PET-OMat-S (machine-learned potential) run on Se1 Sr1 Te1 Zn1 (space group R3m) (remark: without LO-TO splitting) finished: top optical phonon = 153 cm⁻¹
GGA-PBE run on Li2 O6 Sb1 Ta1 (space group R3), at 3 GPa (remark: without LO-TO splitting) finished: top optical phonon = 836 cm⁻¹
GGA-PBEsol run on Ga2InSb3 (gallium indium antimonide) (space group P3m1) (remark: without LO-TO splitting) finished: top optical phonon = 215 cm⁻¹
DFT-LDA run on LaScAl2O6 (lanthanum scandium aluminum oxide) (space group R32) (remark: without LO-TO splitting) finished: top optical phonon = 783 cm⁻¹
Stillinger-Weber (force field) run on ordered Cd0.5Hg0.5Te (space group P3m1), +1% strain along the [11-20] axis, no transverse cell relaxation (remark: without LO-TO splitting) finished: top optical phonon = 196 cm⁻¹
GFN1-xTB (tight binding) run on C1 Ge5 (space group P-62m) (remark: without LO-TO splitting) finished: top optical phonon = 791 cm⁻¹
PW91 run on wurtzite CdTe (space group P63mc) (remark: without LO-TO splitting) finished: top optical phonon = 136 cm⁻¹ [experimental value: CdTe (F-43m): highest zone-centre phonon = 141 cm⁻¹ (Raman scattering)]
GGA-PBE run on Cr2Cl5 (chromium chloride) (space group C2/c) (remark: without LO-TO splitting) finished: top optical phonon = 305 cm⁻¹